Simulation summary

We ran PET-OMat-S (machine-learned potential) on HfFe5 (F-43m) (+3.6% [110] uniaxial strain, lateral dimensions fixed) and found that its energy relative to the unstrained cell is 12.65 meV/atom and its uniaxial stress, positive in tension is 8.549 GPa. When LaPdCu2 (R3m) is calculated with DFT (PBEsol), the volume is 18.7 Å³ per atom. We ran HSE06 hybrid DFT on HfTiMoPd (P4mm) and found that its volume is 16.9 Å³ per atom. When ZrSc3Au4 (I4mm) is calculated with MACE-MPA-0 (machine-learned potential), the shear modulus (Hill average) is 36.16 GPa, the Young's modulus (Hill average) is 96.00 GPa, the highest zone-centre vibration of the computed cell is 185.5 cm⁻¹, the Poisson's ratio (Hill average) is 0.327, the longitudinal speed of sound in a polycrystal is 3.680 km/s and the transverse speed of sound in a polycrystal is 1.864 km/s. When BaLaNi2Bi2 (P-3m1) is calculated with SevenNet-l3i5 (machine-learned potential), the bulk modulus is 54 GPa. We ran DFT-LDA on Ba2CuPtGe6 (Amm2) and found that its volume is 20.4 Å³ per atom. When antiperovskite Sr3SnO is calculated with PET-OMAD-S (machine-learned potential), the bulk modulus is 48 GPa. When NbMo2CN2 (Amm2) is calculated with SevenNet-0 (machine-learned potential), the lowest optical phonon at the zone centre (negative if imaginary) is 88.19 cm⁻¹. When ZrSn2S2Se4 (P3m1) (-1.2% strain applied along the [0001] axis) is calculated with TASK, the calculated band gap is 1.26 eV. When Al2PAsO8 (Cmmm) is calculated with DFT (PBEsol), the electron effective mass is 0.37 electron masses. We ran r2SCAN meta-GGA on HgCd2Sn2Te5 (Imm2) and found that its formation energy is -0.29 eV per atom. When HfTi2O6 (P-31m) is calculated with DFT (PBEsol) (remark: doubtful: two programs disagree under PBEsol), the static dielectric constant is 78.0. When CuGeAsTe (R3m) is calculated with HSE12+SOC, the volume is 24.5 Å³ per atom. When 3R-silver gallium oxide (+1.5% [11-20]/[0001] shear strain) is calculated with PET-OMAD-S+D3(BJ) (machine-learned potential), the lowest optical phonon at the zone centre (negative if imaginary) is 75.99 cm⁻¹. When unstrained CuInSe2 (I-42d) is measured, the volume is 24.30 Å³/atom (293 K, diffraction). When CuInSe2 (copper indium diselenide) (P-4m2) (+3% (001) biaxial strain) is calculated with PET-OMAD-S+D3(BJ) (machine-learned potential), the volume is 23.6 Å³ per atom. When CaPbTe2 (P4/mmm) is calculated with HSE06 hybrid DFT, the calculated band gap is 1.42 eV. When Mn2OSe (Fdd2) is calculated with DFT-LDA, the magnetic moment is 0.00 μB per atom. When La4Ru4Si3Ge (I4mm) is calculated with PBEsol+DMFT, the largest lasting moment of a d shell in the paramagnet is 0.044 μB, the largest instantaneous moment of a d shell is 1.454 μB and the mass enhancement of the quasiparticles is 1.043. We ran DFT (PBEsol) on SnHfGe2O7 (C2) and found that its mean electronic relative permittivity is 4.535 and its long-wavelength refractive index (mean over directions) is 2.130. We ran r2SCAN meta-GGA on InAl2P2As (I-4m2) (-4.5% biaxial (110) strain at constant perpendicular cell length) and found that its mean distance to the nearest neighbour is 2.352 Å, its shortest distance from As to its first shell of neighbours is 2.382 Å and its longest distance from As to its first shell of neighbours is 2.382 Å. When hydrogen bromide phase III (at a pressure of 0.5 GPa) is calculated with SCAN0, the calculated smallest direct gap is 6.989 eV. We ran DFT (PBEsol) on Zn2Sn2PAs3 (C2) and found that its volume is 24.3 Å³ per atom. When W2IrCo (Pmmm) is calculated with WC, the density of states within about 0.2 eV of the Fermi level is 0.571 states/eV per atom and the mean Fermi velocity is 4.741 10⁵ m/s. When unstrained FeAl (Pm-3m) is measured, the volume is 12.32 Å³/atom (diffraction). When FeAl (iron monoaluminide) (Imma) (+2% (001) biaxial strain) is calculated with r²SCAN+rVV10, the volume is 13.0 Å³ per atom.